DFT results

crystal, symmetry, case, expt., functional, remark, result
CoS, P-3m1, -, -, BLYP, -, density of states N(E) averaged over approximately EF ± 0.4 eV 0.782 states/eV per atom
TiCo6Al5, Cmmm, -, -, r2SCAN meta-GGA, -, density of states N(E) averaged over approximately EF ± 0.4 eV 0.591 states/eV per atom
SrPtIn, P-62m, -, -, DFT-LDA, -, calculated band-gap energy 0.0 eV
Y2PTe, P63/mmc, "(11-20) surface, 6.1 Å film", -, DFT-LDA, doubtful: it includes the strain energy of another functional's geometry, specific surface energy 1.4 J/m²
NbMoCr2C2, P4mm, "neutral H interstitial, calculated in a cell of 24 atoms", -, SCAN+rVV10, -, density of states N(E) averaged over approximately EF ± 0.4 eV 0.606 states/eV per atom
La4SbTe7, P-4m2, "P substituting for Te (site 2 of 5), 1 in 14", -, r2SCAN meta-GGA, -, "unit-cell edge length a 4.472 Å; c lattice constant 18.90 Å; ⟨dNN⟩ (dopant site, 8-fold coordination) 3.220 Å; relative change in volume per atom -1.995 %"
Ge3As2P, C2/m, -, -, optPBE-vdW, -, calculated maximum gap around the Fermi energy 0.497 eV; calculated electronic gap between occupied and empty levels 0.497 eV
TaFeAs, Pnma, "Ta-site Mo, sublattice concentration 1/8", -, r²SCAN+SOC, -, density of states N(E) averaged over approximately EF ± 0.4 eV 0.527 states/eV per atom
MgZrAuAg, F-43m, "Nb substituting for Zr, 1 in 8", -, r2SCAN meta-GGA, -, density of states N(E) averaged over approximately EF ± 0.4 eV 0.428 states/eV per atom
TiAl2Br8, C2/c, "Al-site Hg, sublattice concentration 1/8", -, r²SCAN+D3(BJ), -, "unit-cell edge length a 18.24 Å; cell length b 7.957 Å; c lattice constant 12.53 Å; ⟨dNN⟩ (dopant site, 4-fold coordination) 2.680 Å; relative change in volume per atom 0.573 %"
Sn3ZnO4, Amm2, -, -, rVV10, -, effective mass of electrons 0.64 m0
WMnFe4, F-43m, "neutral Fe vacancy, 24-atom cell, from the pure elements", -, TM, doubtful: it includes the strain energy of another functional's geometry, defect formation enthalpy ΔHf 2.4 eV
Mg3Y3IrAgCu, P3, "neutral Cu-on-Mg antisite, 27-atom cell", -, DFT-LDA, -, density of states N(E) averaged over approximately EF ± 0.4 eV 0.750 states/eV per atom
CaMoO4, I41/amd, "neutral Ca vacancy, 48-atom cell", "undoped CaMoO4 (tetragonal scheelite, I41/a): band gap = 4.5 eV (single crystal, optical absorption)", HSE06 hybrid DFT, -, calculated maximum gap around the Fermi energy 4.123 eV; calculated electronic gap between occupied and empty levels 0.805 eV; net μ_spin per cell 2 μ_B; largest atomic spin magnetic moment 0.461 μ_B
V6MoFe, Pm-3, "neutral Fe-site vacancy, 32 atoms per supercell, pure elements as reference", -, r2SCAN meta-GGA, -, defect formation enthalpy ΔHf 3.2 eV
La2AuCu2, P4/mbm, "neutral Cu vacancy, 30-atom cell, from the pure elements", -, HSE06 hybrid DFT, doubtful: it includes the strain energy of another functional's geometry, defect formation enthalpy ΔHf 0.2 eV
CaMgSb(100) surface, I4/mmm, t_film = 6.6 Å, -, HISS, doubtful: it includes the strain energy of another functional's geometry, specific surface energy 0.9 J/m²
TiGaAl, I4_1/amd, "neutral Ti on the Ga site, calculated in a cell of 24 atoms", -, MGGAC, -, density of states N(E) averaged over approximately EF ± 0.4 eV 0.468 states/eV per atom
ordered Mg2.5Cd0.5Ga, Amm2, -, -, r2SCAN meta-GGA, -, cell volume per atom 20 Å³/atom
La2Pd2Sn(100) surface, P4/mbm, t_film = 3.9 Å, -, r2SCAN meta-GGA, -, electron work function 2.6 eV
YNiO3, Pnma, "(001) surface, 7.7 Å film", -, r2SCAN meta-GGA, -, E_vac − E_CBM 5.8 eV
Be2Nb3, P4/mbm, "V substituting for Nb (12-fold site), 1 in 18", -, r2SCAN meta-GGA, -, density of states N(E) averaged over approximately EF ± 0.4 eV 0.913 states/eV per atom
TiNiSb, F-43m, "Ni-site Co, sublattice concentration 1/8", -, DFT (PBEsol), -, substitution energy E_sub -0.5 eV
MoSSe, -, "S-site P in a sheet, sublattice concentration 1/12", -, r2SCAN meta-GGA, doubtful, valence band maximum below the vacuum level 6.0 eV
InSbO3, R-3, "sheet, 2L", -, r²SCAN+D3(BJ), -, cleavage energy Ecl 0.3 J/m²
Mg5Rh6Te(010) surface, Cmmm, t_film = 19.7 Å, -, r2SCAN meta-GGA, -, avg. NN distance rNN 2.644 Å; film thickness (nucleus to nucleus) 18.09 Å; closest atom–atom distance 2.566 Å
LaIrZn11, P-1, "neutral Zn-site vacancy (next to 1 Ir, 1 La and 12 Zn), calculated in a cell of 26 atoms", -, r2SCAN meta-GGA, -, density of states N(E) averaged over approximately EF ± 0.4 eV 0.359 states/eV per atom
Pt2Al3, P-3m1, "neutral Pt-site vacancy, in the platinum-rich limit, using a cell of 45 atoms", -, DFT (PBEsol), -, defect formation enthalpy ΔHf 3.1 eV
IrRhCoAl3, P4mm, "(110) surface, 6.2 Å film", -, r²SCAN+rVV10, doubtful, total magnetic moment per atom 0.1 μB/atom
Zr2GaSe3S, C2/m, -, -, DFT (PBEsol), -, density of states N(E) averaged over approximately EF ± 0.4 eV 0.340 states/eV per atom; formation energy referenced to the P2/m phases of Zr2GaSe4 and Zr2GaS4 4.477 meV atom⁻¹
Nb2Rh, I4/mcm, -, -, r2SCAN meta-GGA, -, E_form -0.3 eV/atom
Cr8Co, I4/mmm, -, -, r2SCAN meta-GGA, -, density of states N(E) averaged over approximately EF ± 0.4 eV 0.800 states/eV per atom; degree of spin polarisation around EF 12.61 %; largest atomic spin magnetic moment 1.700 μ_B